Calculated properties

calcite-type indium(III) borate, under uniaxial strain of +2% in the [1-100] direction | GLLB-SC | theoretical band gap: 5.13 eV; vs measured: unstrained InBO3 (R-3c): band gap = 5.4 eV (powder)
CoAg4Cu3 (P3m1), (10-10) in-plane biaxial strain of -0.75% | DFT (PBEsol) | average volume per atom: 14.0 Å^3/atom
YAlO2S (P4mm), (001) in-plane biaxial strain of -1.2% | TASK | strong-absorption onset (α = 10 μm⁻¹): 5.875 eV | optical reflectivity at a wavelength of 589 nm: 11.05 % | RI at 589 nm: 1.996 | extinction coefficient κ (λ = 589 nm): 0.000 | RI at 193 nm: 2.638 | extinction coefficient κ (λ = 193 nm): 0.355
ScAl2BN4 (R3m) | r2SCAN meta-GGA | m_e*: 3.04 m_0
C10H8Br2Cl2N2Pt (P-1), at 1 GPa | r²SCAN+D3(BJ) | frequency of the lowest Γ-point optical mode (negative values denote imaginary frequencies): 43.69 1/cm
CdBH5 (C2/c), (001) in-plane biaxial strain of -1% | r2SCAN meta-GGA | average volume per atom: 9.9 Å^3/atom
LiPtPd2 (P4/mmm) | r2SCAN meta-GGA | Debye temperature (elastic): 301.8 K
vanadium(IV) oxide(R), under uniaxial strain of -2.4% in the [110] direction | r2SCAN meta-GGA | cell parameter a: 4.488 Å | c-axis length: 2.861 Å | mass density: 4.780 g/cm3 | mean nearest-neighbor separation: 1.899 Å | shortest O–neighbor distance in the first coordination shell: 1.883 Å | maximum first-shell O–neighbour separation r_max: 1.927 Å; vs measured: unstrained VO2 (C4 (rutile type), P42/mnm): density = 4.65 g/cm³; unstrained VO2 (C4 (rutile) type, P42/mnm): a = 4.55 Å
MgTiRh4Zn2 (P4/mmm), P4/mmm ordering, 33% unlike pairs | N12 (remark: doubtful: it includes the strain energy of another functional's geometry) | relative energy vs. the P4/mmm ordering with 100% heteroatomic pairs: 7.830 meV/atom
C16H22O8 (P-1), at 1 GPa | evGW@r²SCAN | theoretical band gap: 6.17 eV
Ge2Si11C (Imm2), pressure: 6 GPa | SCAN+rVV10 | density of states within about 0.4 eV of the Fermi energy: 0.046 states/eV per atom
C2H5NO2 (P3_1), pressure: 4 GPa | r²SCAN+rVV10 | theoretical band gap: 5.37 eV; vs measured: C2H5NO2 (P31) at ambient pressure: optical gap = 4.86 eV (UV-vis transmission)
RuBi2O6 (C2/m), (100) in-plane biaxial strain of +0.8% | SevenNet-0 (machine-learned potential) | strain energy per atom: 0.960 meV/atom | avg. in-plane stress (+ = tension): 1.373 GPa
Re3WTe2S2Se4 (Pm) | M11-L | density of states within about 0.4 eV of the Fermi energy: 0.245 states/eV per atom
ZnTiF6 (Fm-3m) | RPA@r²SCAN (remark: doubtful: it includes the strain energy of another functional's geometry) | ΔH_f: -3.10 eV per atom
Mn2Co3Pt4Ni3 (P2/m) | MGGAC | theoretical band gap: 0.00 eV
Sc3Co2Al4 (P-6), spins alternating (0001) planes | PBEsol+SOC (remark: doubtful: it includes the strain energy of another functional's geometry) | total energy with respect to the ferromagnetically initialised solution: 2.29 meV per Co atom
Sc2Al3SiGe (P-1), P-1 order with 0% unlike pairs | r2SCAN meta-GGA | theoretical band gap: 0.00 eV
YHfFe2CGe2 (Cm), pressure: 2.5 GPa | PET-OMat-S (machine-learned potential) | average volume per atom: 14.8 Å^3/atom
Sr3Zn4Si2 (C2/m) | DFT (PBEsol) | average volume per atom: 23.4 Å^3/atom
dimolybdenum nitride (I4_1/amd) | DFT (PBEsol) | optical reflectivity at a wavelength of 589 nm: 57.55 % | RI at 589 nm: 4.453 | RI at 193 nm: 1.430
Ga2AlPAs2 (Imm2) | AK13 | theoretical band gap: 2.25 eV
TiTaNbMo6 (P312), biaxially strained by +1.5% in the (0001) plane, cell otherwise fixed | MACE-MPA-0 (machine-learned potential) | strain energy per atom: 12.77 meV/atom | avg. in-plane stress (+ = tension): 8.090 GPa
W2MoSiC4 (P3m1), P3m1 order with 30% unlike pairs | HSE06 hybrid DFT (remark: doubtful: it includes the strain energy of another functional's geometry) | relative energy vs. the P3m1 ordering with 20% heteroatomic pairs: 2.753 meV/atom